Computed values

Formula & Space group & System & measured & Functional & Remark & Result \\
\hline
cesium mercury cadmium telluride (Cs4HgCdTe2) & R-3m & neutral vacant Te site, under -2% of biaxial strain in the (0001) plane ({111} on the underlying cubic axes), 32-atom cell, from the pure elements & - & GGA-PBE & - & formation energy 2.97 eV \\
Pb2ScTaO6 & Amm2 & neutral Ta-on-Pb antisite, 30-atom cell, from the pure elements & - & optB88-vdW & doubtful & formation energy 1.37 eV \\
(001)-oriented Co surface & Fd-3m & 7.5 Å film & Co (Fm-3m): mean surface energy 2.282 J/m² (high temperature, near melting point) & GGA-PBEsol & - & surface formation energy 2.79 J m⁻² \\
cubic BAs & - & - & band gap 1.82 eV (cubic (zinc blende), single crystal, 300 K, UV-visible absorption) & r²SCAN & - & calculated largest E_g near the Fermi energy 1.377 eV; calculated ε(lowest unoccupied) − ε(highest occupied) 1.377 eV \\
strontium nickel molybdenum oxide (Sr2NiMoO6) & I4/m & neutral vacant Sr site, 40-atom cell, from the pure elements & - & GGA-PBEsol & - & formation energy 6.81 eV \\
TiO2(B) & C2/m & (100) surface, 11.6 Å film & TiO2 (rutile, P42/mnm): electron affinity 4 eV (single crystal, vacuum-reduced n-type, derived using Au work function 4.9 eV, Au Schottky barrier height) & PBE+U & - & E_vac − E_CBM 3.80 eV \\
MgZnO2 & R-3m & (11-20) surface, 6.0 Å film & - & r²SCAN & - & E_vac − E_CBM 3.65 eV \\
NaBiS2 & R-3m & (11-20) surface, 8.0 Å film & - & r²SCAN & doubtful: it includes the strain energy of another functional's geometry & surface formation energy 0.43 J m⁻² \\